B2 YRh (Pm-3m): theory against experiment

### Formation energy
| source | value | notes |
|---|---|---|
| DFT-LDA | -0.828 eV/atom | calculated |
| r2SCAN meta-GGA | -0.874 eV/atom | calculated |
| PBE0 | -1.042 eV/atom | calculated |
| RPA, on the r2SCAN structure | -0.85 eV/atom | calculated |
| PET-OMAD-S (machine-learned potential) | -0.817 eV/atom | calculated |
| DFT (PBE) | -0.833 eV/atom | calculated |
| PET-OMATPES (a learned potential that was trained on r2SCAN), at its own relaxed structure and not DFT's | -0.898 eV/atom | calculated |
| PET-MAD-S 1.6 (machine-learned potential) | -0.909 eV/atom | calculated |
| PET-MAD (a learned potential that was trained on r2SCAN), at its own relaxed structure and not DFT's | -0.907 eV/atom | calculated |
| r2SCAN+D3 | -0.881 eV/atom | calculated |
| revPBE | -0.827 eV/atom | calculated |
| HSE06 hybrid DFT | -1.014 eV/atom | calculated |
| MACE-MPA-0 (machine-learned potential) | -0.85 eV/atom | calculated |
| DFT (PBEsol) | -0.805 eV/atom | calculated |
| expt. | -152 kJ/mol, or -0.789 eV/atom | formation enthalpy, 298 K, high temperature calorimetry |
| expt. | -152.2 kJ/mol, or -0.7887 eV/atom | formation enthalpy, powder, direct synthesis calorimetry at 1473 K |

### Lattice constant a
| source | value | notes |
|---|---|---|
| LAK | 3.477 Å | calculated |
| r2SCAN meta-GGA | 3.416 Å | calculated |
| vdW-DF-cx | 3.381 Å | calculated |
| DFT (PBE) | 3.434 Å | calculated |
| BLYP | 3.483 Å | calculated |
| RPBE | 3.464 Å | calculated |
| MS2 | 3.409 Å | calculated |
| B3LYP | 3.453 Å | calculated |
| BEEF-vdW | 3.448 Å | calculated |
| DFT-LDA | 3.351 Å | calculated |
| HSE06 hybrid DFT | 3.41 Å | calculated |
| DFT (PBEsol) | 3.383 Å | calculated |
| r2SCAN+D3 | 3.397 Å | calculated |
| PBE0 | 3.41 Å | calculated |
| expt. | 3.41 Å | CsCl type, 298 K |
| expt. | 3.407 Å | experimental lattice constant quoted from Seipler et al. |
| expt. | 3.409 Å | - |

### Volume
| source | value | notes |
|---|---|---|
| BEEF-vdW | 20.5 Å³/atom | calculated |
| SCAN | 19.78 Å³/atom | calculated |
| PET-MAD (a learned potential that was trained on r2SCAN), at its own relaxed structure and not DFT's | 19.93 Å³/atom | calculated |
| HSE06+D3 | 18.81 Å³/atom | calculated |
| MACE-MPA-0 (machine-learned potential) | 20.35 Å³/atom | calculated |
| DFT (PBE) | 20.25 Å³/atom | calculated |
| DFT (PBEsol) | 19.35 Å³/atom | calculated |
| DFT-LDA | 18.84 Å³/atom | calculated |
| PBE0 | 19.83 Å³/atom | calculated |
| r2SCAN meta-GGA | 19.94 Å³/atom | calculated |
| r2SCAN+SOC | 19.98 Å³/atom | calculated |
| HSE06 hybrid DFT | 19.83 Å³/atom | calculated |
| r2SCAN+D4 | 19.74 Å³/atom | calculated |
| r2SCAN+rVV10 | 19.69 Å³/atom | calculated |
| expt. | 19.77 Å³/atom | diffraction |